DFT results

formula; symmetry; case; experiment; theory; remark; cell volume per atom [Å3/atom]
Pb4Mg4S7Se; Cm; -1% biaxial strain in the (100) plane; -; CHGNet 0.3.0 (machine-learned potential); doubtful: it relaxed to a cell whose proportions differ from the given one's by over 8%; 27.6
AlBMo MAB phase; Cmcm, no. 63; under 15 GPa pressure; AlBMo (Cmcm) at ambient pressure: volume = 11.61 Å³/atom (diffraction); DFT (r2SCAN); -; 10.9
L12 FeNi₃; Pm3̄m, no. 221; +2% biaxial strain parallel to (001); unstrained FeNi3 (Pm-3m): volume = 11.14 Å³/atom (diffraction); CHGNet 0.3.0 (machine-learned potential); -; 11.0
Ga₂P₂Sr; P6₃/mmc, no. 194; -; -; vdW-DF-C09; -; 22.3
AgF₂H; R3̄m, no. 166; -; -; DFT (PBEsol); -; 13.9
Al₄As₃Sb; P4̄3m, no. 215; +1.5% biaxial strain parallel to (001); -; DFT (PBE); -; 25.5
WMo3S8; Pmm2; +2% biaxial strain in the (010) plane; -; r2SCAN+D3(BJ); -; 18.5
B₂FePt; Pmc2₁, no. 26; -; -; DFT (PBEsol); -; 9.1
CaO₆PbZr₂; Amm2, no. 38; under 16 GPa pressure; -; DFT (PBEsol); -; 12.5
hcp Au; P63/mmc; -; volume = 17.77 Å³/atom (diffraction); PBE+D4; -; 17.4
GeO₈Si₂Sn; Imm2, no. 44; +2% biaxial strain parallel to (001); -; SevenNet-l3i5 (machine-learned potential); -; 9.8
rock-salt HfN; Fm-3m; -; volume = 11.53 Å³/atom (diffraction); DFT (PBE); -; 11.6
purple plague (Al₂Au); -; -; volume = 18.00 Å³/atom (diffraction); BLYP; -; 19.3
Br₇Ga₄; R3̄m, no. 166; +0.75% biaxial strain parallel to (0001); -; PET-MAD-S 1.6 (machine-learned potential); -; 32.7
GaN₄ScY₂; P3m1, no. 156; under 3 GPa pressure; -; DFT (PBE); -; 15.1
CrMoO₅S; Pm, no. 6; -; -; PBE+D3(BJ); -; 17.2
famatinite Cu3SbS4; I-42m; -0.75% biaxial strain in the (001) plane; unstrained Cu3SbS4 (I-42m): volume = 19.55 Å³/atom (diffraction); DFT-LDA; -; 18.5
hexagonal close-packed Ru; -; under 8 GPa pressure; Ru (P63/mmc) at ambient pressure: volume = 13.57 Å³/atom (diffraction); PET-OMAD-S (machine-learned potential); -; 13.0
C54 Si₂Ti; Fddd, no. 70; +0.75% biaxial strain parallel to (001); unstrained Si2Ti (Fddd): volume = 14.14 Å³/atom (diffraction); WC; -; 14.1
AgF₄Fe; Cmmm, no. 65; ε_[100] = -1%, uniaxial; -; MACE-MPA-0 (machine-learned potential); -; 15.3
CrLa₂O₆; I4̄2m, no. 121; -1% biaxial strain parallel to (001); unstrained CrLa2O6 (C2/c): volume = 14.26 Å³/atom (diffraction); DFT (PBE); -; 15.9
MoN₂Ti₃; Imm2, no. 44; -; -; MACE-MPA-0 (machine-learned potential); -; 12.5
LiZrPt2; Fm-3m; -; -; SCAN; -; 15.9
wurtzite MgTe; -; -; volume = 32.42 Å³/atom (diffraction); DFT (PBEsol); -; 33.4